Calculated properties

DFT (PBE) predicts that Fe3SSe2 (P-3m1, no. 164) has an E_form of -0.11 eV per atom.

revPBE gives Cr6BSnSi (P-6, no. 174) a V/N of 12.5 Å3/atom.

MACE-MPA-0 (machine-learned potential) predicts that SiGe (R-3m, no. 166) ((0001)-plane biaxial strain: +0.75%) has an E_strain of 1.353 meV/atom and an average in-plane normal stress (+ tensile, − compressive) of 1.313 GPa.

rev-vdW-DF2 gives SnMgS2 (P4mm, no. 99) a unit-cell parameter a of 4.911 Å, a volumetric mass density of 3.491 g/cm3, an average nearest-neighbor distance ⟨dNN⟩ of 2.553 Å, a smallest first-neighbour distance of magnesium of 2.474 Å and a longest Mg bond length in the first coordination shell of 2.474 Å.

DFT (PBE) predicts that tetragonal WSi2 (I4/mmm) has a unit-cell parameter a of 3.228 Å, a c-axis length of 7.867 Å, a volumetric mass density of 9.722 g/cm3, an average nearest-neighbor distance ⟨dNN⟩ of 2.612 Å, a smallest first-neighbour distance of tungsten of 2.628 Å and a longest W bond length in the first coordination shell of 2.631 Å. Measurements on it find a = 3.211 Å (tetragonal) and a density of 9870 kg/m³ (C11b).

DFT (PBE) predicts that a free-standing 2D crystal of Pt2SSe3 (under an in-plane biaxial strain of -1%) (remark: doubtful) has a CBM depth below vacuum of 4.17 eV.

rev-vdW-DF2 predicts that Ge2SbGaTe5 (P3m1, no. 156) has a V/N of 28.5 Å3/atom.

DFT (LDA) gives wurtzite InAs (P63mc) a G_VRH of 27.00 GPa, a Hill-averaged Young's modulus of 70.34 GPa, an elastic constant C11 of 98.36 GPa, an elastic constant C12 of 45.14 GPa, an elastic constant C13 of 33.04 GPa and an elastic constant C33 of 115.6 GPa. In the lab, InAs (F-43m) shows a shear modulus of 29.5 GPa (isotropic average of measured elastic constants) and a Young's modulus of 74 GPa.

DFT (PBE) gives SrMn2As2 (P-3m1, no. 164) a net magnetization of 0.00 Bohr magnetons per atom.

DFT (r2SCAN) predicts that a free-standing 2D crystal of GeBi2Te4 has a conduction-band effective mass of 0.11 m0.

DFT (r2SCAN) gives AgCuCr2Se4 (Cm, no. 8) ((001)-plane biaxial strain: +3%) a largest on-site spin moment of 3.118 Bohr magnetons.

DFT (LDA) gives BiAl3O6 (R3, no. 146) a conduction-band effective mass of 0.60 m0.

PET-OMat-S (machine-learned potential) predicts that L10 NiFe ((001)-plane biaxial strain: -3%) has a V/N of 10.6 Å3/atom. Experiment gives unstrained NiFe (P4/mmm) a volume of 11.49 Å³/atom (diffraction).

DFT (PBE) predicts that Ti2SiGe3 (Pc, no. 7) has an E_form of -0.42 eV per atom.

DFT (r2SCAN) predicts that ThCo2Ge2 (P4/nmm, no. 129) (magnetic moments reversed on every other (110) plane) has an average DOS within approximately ±0.2 eV of the Fermi level of 0.781 states/eV per atom, a spin polarization P close to the Fermi level of 2.04 % and a total energy with respect to the ferromagnetically initialised solution of 0.00 meV per Co atom.

DFT (PBE) predicts that BiAlO3 (R3m, no. 160) (at a pressure of 2.5 GPa) has an orientationally averaged effective hole mass (harmonic average) of 1.408 m0.